evGW0 from r2SCAN run on KAuSe2 (No. 127) finished: smallest direct gap from eigenvalue self-consistent GW0 = 2.32 eV
evGW0 from r2SCAN run on TlBaF5 (No. 19) finished: smallest direct gap from eigenvalue self-consistent GW0 = 6.01 eV
evGW0 from r2SCAN run on LaTa7O19 (No. 188) finished: smallest direct gap from eigenvalue self-consistent GW0 = 5.23 eV
evGW0 from r2SCAN run on SiO2 (No. 206) finished: smallest direct gap from eigenvalue self-consistent GW0 = 10.36 eV; vs measured: SiO2 (P42/mnm): optical gap 8.75 eV (single crystal, 290 K, optical absorption threshold)
evGW0 from r2SCAN run on LiSiBO4 (No. 7) finished: smallest direct gap from eigenvalue self-consistent GW0 = 10.72 eV
evGW0 from r2SCAN run on claudetite (As2O3) (No. 14) finished: smallest direct gap from eigenvalue self-consistent GW0 = 6.35 eV; vs measured: band gap 4.0 eV (monoclinic)
evGW0 from r2SCAN run on Ba6In4NOClF24 (No. 6) finished: smallest direct gap from eigenvalue self-consistent GW0 = 4.87 eV